First-principles data

With r2SCAN+rVV10, we obtain for Cs₆SeCl₄ (No. 167) an average volume per atom of 41.9 Å3/atom.
Calculations on Sc₅As₄S (No. 71) with r2SCAN yield a D_calc of 4.63 g cm⁻³, an E_hull (compound itself excluded from the hull) of 3 meV/atom, a cohesive energy (E_coh) of 5.17 eV/atom and a D(E_F) of 0.20 per eV per atom.
With r2SCAN, we obtain for Sc₄CS₂ (No. 166) a net magnetization of 0.20 μ_B/atom.
With r2SCANh, we obtain for Mg₈Hg₃CdS₁₂ (No. 1) a computed energy band gap of 2.92 eV.
Calculations on Sr₂OI₂ (No. 72) with HSE06 yield a computed energy band gap of 4.42 eV.
Calculations on the (112) surface of CaMg₆Ga₂ (No. 123) with RPBE (remark: on (112), next to Ca, Ga and Mg) yield a RPBE activation energy for H₂ dissociation from the gas phase of 0.60 eV, a RPBE transition-state energy for H₂ dissociation of 0.60 eV and a RPBE dissociative adsorption energy of H₂ (adjacent fragments) of -0.06 eV.
Calculations on Rh₂GaAl (No. 225) with r2SCAN yield an average volume per atom of 13.3 Å3/atom.
Calculations on SrTiO₃ (No. 160) with HSE06 yield a net magnetization of 0.00 μ_B/atom.
Calculations on perovskite CaZrS₃ with r2SCAN+rVV10 yield a shear modulus G of 42 GPa and an E of 106 GPa.
Calculations on In₂Te₅ (No. 9) with HSE06+D3 yield a heat of formation of -0.26 eV/atom. When In2Te5 (phase not stated) is measured, the formation enthalpy is -175.3 kJ/mol (298.15 K).
Calculations on a neutral V_Se center in Y₂AuSe (No. 63) (Se-rich) with r2SCAN yield an energy of formation of 4.69 eV.
With r2SCAN, we obtain for the (0001) surface of TiAl4C4 (P-3m1) a surface energy of 1.16 J m⁻².
Calculations on NiAs-type PtPb with r2SCAN yield a D_calc of 14.97 g cm⁻³, an E_hull (compound itself excluded from the hull) of -60 meV/atom, a cohesive energy (E_coh) of 4.56 eV/atom and a D(E_F) of 0.48 per eV per atom.
Calculations on the (100) surface of YZr4N4 (I4/m) with r2SCAN+rVV10 yield an electron work function of 2.78 eV.
With RPBE, we obtain for the (001) surface of ZrPt₂Cu (No. 59) a RPBE E_ads(H₂O, molecular) of -0.24 eV.
With r2SCAN, we obtain for interstitial H in Ba3OsN3 (P63/m) a binding energy of a single interstitial H atom of 0.99 eV, a change in cell volume induced by one extra hydrogen atom of -3.4 Å^3 and a change in total magnetization of the cell upon insertion of one H atom of 1 μB.
With r2SCAN, we obtain for V₅AlC₂ (No. 71) a heat of formation of -0.44 eV/atom.
Calculations on delta-AuSn (P63/mmc) with r2SCAN yield a shear modulus G of 23 GPa and an E of 64 GPa. Experimentally, it has a Young's modulus of 71 GPa (resonance).
Calculations on Al₂Se₂S (No. 9) with HSE06 yield a computed direct band gap of 3.68 eV and a computed E_g (with SOC) of 3.66 eV.
With an optimally tuned hybrid with spin-orbit coupling, we obtain for RbSb₂Se₄ (No. 2) a computed energy band gap of 1.77 eV.
Calculations on FeNiSi (No. 62) (double counting: fixed, kelvin: 600) with r2SCAN+DMFT at 600 K with a fixed double counting, paramagnetic yield a gap in the paramagnetic DMFT spectral function of 0.0 eV.
Calculations on the (001) surface of TaP (I41md) with r2SCAN (remark: on the Ta side of (001), with the saddle 1.02 eV below the gas) yield a NH₃ dissociation barrier starting from the gas-phase molecule at the r2SCAN level of 0.00 eV.
With r2SCAN+U, we obtain for the (311) surface of elpasolite Rb₂NaFeF₆ a surface energy of 0.53 J m⁻².
With r2SCAN, we obtain for the (112̄0) surface of Ti₃NbAl₂ (No. 164) a F adsorption energy (r2SCAN) of -2.682 eV.
With r2SCAN, we obtain for Y₂Ni₄GeP₃ (No. 99) a D_calc of 6.67 g cm⁻³, an E_hull (compound itself excluded from the hull) of 22 meV/atom, a cohesive energy (E_coh) of 5.09 eV/atom and a D(E_F) of 0.35 per eV per atom.
With r2SCAN, we obtain for Mn₃Co₂RhAs₃ (No. 38) a γ (most stable face and termination) of 0.71 J m⁻² and a WF of the most easily formed facet in its most stable termination of 4.80 eV.
Calculations on the (100) surface of LiNb₂O₅ (No. 65) with r2SCAN yield an electron work function of 3.02 eV.
Calculations on RbNa₃Li₁₂Si₄O₁₆ (No. 87) with r2SCAN yield a shear modulus G of 42 GPa and an E of 107 GPa.
Calculations on CaCu₄P₂ (No. 136) with r2SCAN yield a shear modulus G of 62 GPa and an E of 157 GPa.
With r2SCAN, we obtain for Zr5Ge3C (P63/mcm) a shear modulus G of 94 GPa and an E of 230 GPa.
With r2SCAN, we obtain for Y₂Rh₂Ga (No. 71) a net magnetization of 0.00 μ_B/atom.
Calculations on LiAg₇Cd₄Si₄Te₈Se₈ (No. 1) with r2SCAN+rVV10 yield a shear modulus G of 14 GPa and an E of 38 GPa.